crystal	space group	system	functional	remark	result	experiment
HfSSe	P3m1	+1% biaxial strain in the (0001) plane	PBE+D3(BJ)	-	strain energy 2.056 meV/atom; mean in-plane stress (negative in compression) 1.492 GPa	-
CsRbH2	P4/mmm	-	PBEsol	-	volume 24 Å^3/atom	-
FeB-type TiSi	-	under +2.4% shear between [010] and [100]	PBE	-	⟨dNN⟩ 2.476 Å; shortest Ti nearest-neighbour distance 2.553 Å; maximum distance from Ti to its first-shell neighbors 2.769 Å	-
SrPd₂As₂	I4/mmm	at 8 GPa	r2SCAN	-	calculated band gap Eg 0.0 eV	SrPd2As2 (I4/mmm) at ambient pressure: band gap = 0 eV (a metal, no gap)
ScAlO3	C2/m	-	PBE	-	ΔEf -3.2 eV per atom	-
Ag₃In	P3̄m1	+1.2% (0001) biaxial strain	PET-OMat-S (machine-learned potential)	without LO-TO splitting	top zone-centre optical mode 153 cm-1	-
Mo₂RhCoAl₄	R3̄m	at 12 GPa	PBE	-	volume 13 Å^3/atom	-
Ba₃Ti₃O₈	C2/m	uniaxial strain ε = +2% along [100]	PET-OMat-S (machine-learned potential)	-	strain energy 3.113 meV/atom; uniaxial stress (tension positive) 3.429 GPa	-